{"formula": "rhombohedral ordered Mg0.2Zn0.8Se0.6Te0.4", "sg": "#160", "xc": "DFT-PBEsol", "stiffness matrix element C13 [GPa]": 32.75, "stiffness matrix element C33 [GPa]": 96.60, "stiffness matrix element C44 [GPa]": 17.64, "isotropic Poisson ratio (VRH)": 0.319, "longitudinal acoustic velocity (polycrystalline average) [km/s]": 4.050, "speed of sound (shear waves, polycrystal) [km/s]": 2.087}
{"formula": "RbKCa2As2", "sg": "P4mm", "xc": "DFT-PBEsol", "stiffness matrix element C13 [GPa]": 16.91, "stiffness matrix element C33 [GPa]": 38.04, "stiffness matrix element C44 [GPa]": 5.79, "isotropic Poisson ratio (VRH)": 0.300, "longitudinal acoustic velocity (polycrystalline average) [km/s]": 3.571, "speed of sound (shear waves, polycrystal) [km/s]": 1.909}
{"formula": "tetragonal ordered Mg0.25Cd0.5Zn0.25S", "sg": "#111", "xc": "DFT-PBEsol", "stiffness matrix element C13 [GPa]": 56.20, "stiffness matrix element C33 [GPa]": 78.37, "stiffness matrix element C44 [GPa]": 30.37, "isotropic Poisson ratio (VRH)": 0.354, "longitudinal acoustic velocity (polycrystalline average) [km/s]": 4.756, "speed of sound (shear waves, polycrystal) [km/s]": 2.260}
{"formula": "rhombohedral BaAuNiGa", "sg": "#160", "xc": "DFT-PBEsol", "stiffness matrix element C13 [GPa]": 26.13, "stiffness matrix element C33 [GPa]": 77.41, "stiffness matrix element C44 [GPa]": 8.03, "directionally averaged bare plasma frequency [eV]": 4.124, "unscreened plasma energy in the basal plane [eV]": 4.720, "ħω_p,c [eV]": 2.540}
{"formula": "anti-NiAs-type niobium mononitride", "case": "at 10 GPa", "xc": "DFT-PBEsol", "stiffness matrix element C13 [GPa]": 216.7, "stiffness matrix element C33 [GPa]": 719.9, "stiffness matrix element C44 [GPa]": 238.9, "isotropic Poisson ratio (VRH)": 0.253, "longitudinal acoustic velocity (polycrystalline average) [km/s]": 8.868, "speed of sound (shear waves, polycrystal) [km/s]": 5.098, "observed": "NbN (hexagonal epsilon-NbN, P63/mmc) at ambient pressure: Poisson's ratio 0.272 (ceramic, 300 K, ultrasonic interferometry), longitudinal speed of sound 8.77 km/s (ceramic, 300 K, ultrasonic interferometry), transverse speed of sound 4.91 km/s (ceramic, 300 K, ultrasonic interferometry)"}
{"formula": "tetragonal Fe2CrCSn", "sg": "#123", "xc": "DFT-PBEsol", "stiffness matrix element C13 [GPa]": 113.4, "stiffness matrix element C33 [GPa]": 485.3, "stiffness matrix element C44 [GPa]": 99.04, "maximum local spin moment [μB]": 1.065, "isotropic Poisson ratio (VRH)": 0.258, "longitudinal acoustic velocity (polycrystalline average) [km/s]": 6.379}
{"formula": "rhombohedral AuGaS2", "sg": "#166", "xc": "DFT-PBEsol", "stiffness matrix element C13 [GPa]": 54.92, "stiffness matrix element C33 [GPa]": 327.7, "stiffness matrix element C44 [GPa]": 8.87, "isotropic Poisson ratio (VRH)": 0.368}
{"formula": "rhombohedral Ag2TeI6", "sg": "#148", "xc": "rVV10", "stiffness matrix element C13 [GPa]": 15.08, "stiffness matrix element C33 [GPa]": 27.67, "stiffness matrix element C44 [GPa]": 7.73, "isotropic Poisson ratio (VRH)": 0.331}
{"formula": "tetragonal Cu2GaBS4", "sg": "#121", "xc": "DFT-PBEsol", "stiffness matrix element C13 [GPa]": 85.39, "stiffness matrix element C33 [GPa]": 145.5, "stiffness matrix element C44 [GPa]": 62.16, "isotropic Poisson ratio (VRH)": 0.307, "longitudinal acoustic velocity (polycrystalline average) [km/s]": 6.197, "speed of sound (shear waves, polycrystal) [km/s]": 3.268}
{"formula": "rhombohedral Ca2Co3Cu", "sg": "#166", "xc": "DFT-PBEsol", "stiffness matrix element C13 [GPa]": 51.81, "stiffness matrix element C33 [GPa]": 156.1, "stiffness matrix element C44 [GPa]": 41.44, "maximum local spin moment [μB]": 1.294, "isotropic Poisson ratio (VRH)": 0.294, "longitudinal acoustic velocity (polycrystalline average) [km/s]": 5.145}
{"formula": "AgLiHgSiTe4", "sg": "I-4", "xc": "DFT-PBEsol", "stiffness matrix element C13 [GPa]": 30.66, "stiffness matrix element C33 [GPa]": 46.16, "stiffness matrix element C44 [GPa]": 14.59, "isotropic Poisson ratio (VRH)": 0.346, "longitudinal acoustic velocity (polycrystalline average) [km/s]": 3.018, "speed of sound (shear waves, polycrystal) [km/s]": 1.465}
{"formula": "tetragonal SrMoF6", "sg": "#87", "xc": "DFT-PBEsol", "stiffness matrix element C13 [GPa]": 6.70, "stiffness matrix element C33 [GPa]": 136.8, "stiffness matrix element C44 [GPa]": 5.31, "maximum local spin moment [μB]": 1.234, "isotropic Poisson ratio (VRH)": 0.300}